DFT results

Sn2Cu2Ca (C2/m, no. 12), ε_[001] = -1.5%, uniaxial by r2SCAN -> lattice parameter a 10.99 Å, unit-cell parameter b 4.238 Å, c 4.732 Å, theoretical density 6.392 g cm⁻³, average nearest-neighbor distance 2.661 Å, shortest bond length from Ca to its first coordination sphere 3.103 Å [measured: Sn2Cu2Ca (C2/m): a = 10.943, b = 4.222, c = 4.834 Å (diffraction, on the paper's own axes)]
CuNiSr2Sb2 (P-6m2, no. 187), (0001) biaxial strain, ε = -2.4% by HISS+SOC -> volume 24.8 Å³/atom
Ga3In2As4Sb (Imm2) by HSE06 -> calculated Eg 0.33 eV
LiNiRhTa (I-4m2, no. 119), cell parameters taken from TaRhNiCu by r2SCAN -> lowest optical-branch frequency at the BZ center (negative for an imaginary mode) 149.1 cm⁻¹
CaVPt2Sn (I-4m2) by r2SCAN+SOC -> density of states N(E) averaged over approximately EF ± 0.2 eV 0.663 states/eV per atom
L12 Rh3Ta, ε_[001] = +1.2%, uniaxial by HSE06 -> density of states N(E) averaged over approximately EF ± 0.2 eV 0.338 states/eV per atom, average Fermi velocity 6.941 10⁵ m/s, energy relative to the unstrained structure 2.264 meV per atom, σ (uniaxial, tension positive) 4.135 GPa
In2AlRbCl6 (R3, no. 146) by HSE06 -> CBM effective mass 1.40 m₀
AlGa2AuAs4 (I-42m, no. 121) by GFN1-xTB (tight binding) -> second-order elastic constant C44 22.17 GPa, polycrystalline Poisson's ratio ν (Hill average) 0.387, polycrystalline longitudinal sound velocity 3.661 km/s, transverse sound velocity vt of the polycrystalline aggregate 1.570 km/s, θD from the mean sound velocity 184.5 K
NaCs2AsBr6 (Fm-3m, no. 225) by r2SCAN-L -> heat of formation -1.46 eV per atom
SrPbCl4 (P4/mmm) by r2SCAN -> CBM effective mass 0.45 m₀
WC-type NbN (P-6m2), at 2.5 GPa by PET-OMAD-S (machine-learned potential) -> polycrystalline shear modulus in the Voigt-Reuss-Hill approximation 191.4 GPa, E_VRH 475.3 GPa, second-order elastic constant C11 527.4 GPa, second-order elastic constant C12 183.2 GPa, second-order elastic constant C13 164.2 GPa, second-order elastic constant C33 697.0 GPa [measured: NbN (hexagonal epsilon-NbN, P63/mmc) at ambient pressure: shear modulus = 200.5 GPa (ceramic, 300 K, ultrasonic interferometry); NbN (ε, hexagonal, P63/mmc) at ambient pressure: Young's modulus = 480 GPa]
GaAgHf2 (Fm-3m, no. 225) by PBEsol -> lowest optical-branch frequency at the BZ center (negative for an imaginary mode) 110.3 cm⁻¹
LaCuAl2Ga (I4mm), -1.5% biaxial strain in the (001) plane by rMS-RPBEl -> density of states N(E) averaged over approximately EF ± 0.2 eV 0.268 states/eV per atom, energy relative to the unstrained structure 3.874 meV per atom, mean biaxial stress (tension positive) -2.052 GPa
ZrRh2Cu (P4/mmm) by PBEsol -> bulk modulus K 207 GPa
CuInSSe (I212121), -2.25% uniaxial strain along [001], other dimensions held by r2SCAN -> average nearest-neighbor distance 2.368 Å, shortest bond length from In to its first coordination sphere 2.501 Å, longest In bond length in the first coordination shell 2.580 Å
AlYSn2 (I4/mmm) by r2SCAN+D3(BJ)+SOC -> density of states N(E) averaged over approximately EF ± 0.2 eV 0.346 states/eV per atom, average Fermi velocity 8.379 10⁵ m/s
GeTe2 (P-3m1), on the lattice of SiTe2 by LDA -> lowest optical-branch frequency at the BZ center (negative for an imaginary mode) 77.33 cm⁻¹
WMgO4 (I41/a, no. 88) by PBEsol (remark: doubtful) -> harmonic mean of the directional hole effective masses 1.802 m₀
Cu2Ti3 (I4/mmm, no. 139) by r2SCAN (remark: without LO-TO splitting) -> top zone-centre optical mode 294 cm⁻¹
Ti3C2Ge (P63/mmc, no. 194), (0001) biaxial strain, ε = -0.8% by r2SCAN+SOC -> volume 12.1 Å³/atom
AlB2-type MnB2 by HSE06 -> density of states N(E) averaged over approximately EF ± 0.4 eV 0.087 states/eV per atom, maximum site-projected spin moment 3.616 Bohr magnetons [measured: ordered moment = 2.6 μB (for Mn, 77 K)]
ordered YTe0.5S0.5 (P63/mmc, no. 194) by LAK -> volume 25.9 Å³/atom
CaInF6 (Fm-3m) by LDA -> volume 18.9 Å³/atom
B2CSe (I-42d, no. 122) by PBEsol -> harmonic mean of the directional hole effective masses 0.345 m₀, polycrystalline shear modulus in the Voigt-Reuss-Hill approximation 184.8 GPa, E_VRH 423.8 GPa, second-order elastic constant C11 404.4 GPa, second-order elastic constant C12 73.62 GPa